[Meep, on r2SCAN with the gap of HSE06] SrRu2O6 (P-31m): wire-grid extinction ratio at 365 nm = 14.4 dB, wire-grid transmittance at 365 nm = 62 %
[r2SCAN+U] LuCuO3 (Pnma): volume = 10.5 Å³/atom
[r2SCAN+rVV10] K3InP2 (Ibam), temperature: 300: lattice thermal conductivity in its best direction at 300 K by the Boltzmann equation in r2SCAN = 1.31 W/(m K), mean lattice thermal conductivity with one isotope of each element at 300 K by the Boltzmann equation in r2SCAN = 1.16 W/(m K), share of the heat-carrying phonons' scattering that is by four-phonon collisions at 300 K by the Boltzmann equation in r2SCAN = 14.0 %, free path beyond which half of the heat is carried at 300 K by the Boltzmann equation in r2SCAN = 14.2 nm, lattice thermal conductivity along a at 300 K by the Boltzmann equation in r2SCAN = 1.04 W/(m K), lattice thermal conductivity along b at 300 K by the Boltzmann equation in r2SCAN = 1.12 W/(m K)
[r2SCANh] Ca7(CN2)3F8 (P2_1/m): calculated least direct gap = 5.45 eV, density = 2.74 g/cm³, energy above competing phases = 16 meV/atom
[r2SCAN+rVV10] Na2AgSb (Cmcm): volume = 25.7 Å³/atom [observed: volume = 26.50 Å³/atom (diffraction)]
[strained cells' levels (r2SCAN, without spin-orbit coupling)] TlCuHfS3 (Pnma): electrons' deformation potential = 1.7 eV
[r²SCAN] LuScTe2Se2 (C2/c): density = 6.43 g/cm³, energy above competing phases = 95 meV/atom, cohesive energy = 4.44 eV/atom
[r2SCAN+rVV10] germanium ditelluride (I-42d), (101) slab (remark: may be polar): surface energy = 0.48 J/m2
[GGA-PBEsol] calcite-type aluminum orthoborate (R-3c), temperature: 300: lattice thermal conductivity in its best direction at 300 K by the Boltzmann equation in PBEsol = 41.92 W/(m K), mean lattice thermal conductivity with one isotope of each element at 300 K by the Boltzmann equation in PBEsol = 41.60 W/(m K), share of the heat-carrying phonons' scattering that is by four-phonon collisions at 300 K by the Boltzmann equation in PBEsol = 3.4 %, free path beyond which half of the heat is carried at 300 K by the Boltzmann equation in PBEsol = 35.4 nm, lattice thermal conductivity along a at 300 K by the Boltzmann equation in PBEsol = 41.92 W/(m K), lattice thermal conductivity along b at 300 K by the Boltzmann equation in PBEsol = 41.92 W/(m K)
[GGA-PBEsol] Rh2Te (Fm-3m), (210) surface: surface energy = 1.04 J/m2
[r²SCAN] Ti4Si2N7 (P-3m1): magnetic moment = 0.00 μB/atom
[r²SCAN] AlTa7N8 (Fm-3m): shear modulus = 129 GPa, Young's modulus = 343 GPa
[PBE0] NaScTi2O6 (R3): volume = 11.1 Å³/atom
[r2SCAN+rVV10] Mg3ZnO4 (Pm-3m): magnetic moment = 0.00 μB/atom
[r2SCAN0] strontium metasilicate (Pm-3m): volume = 9.6 Å³/atom [observed: SrSiO3 (C2/c): volume = 14.87 Å³/atom (293 K, diffraction)]
[r²SCAN] CuCd2GaTe4 (I-4): electronic permittivity by r2SCAN = 9.39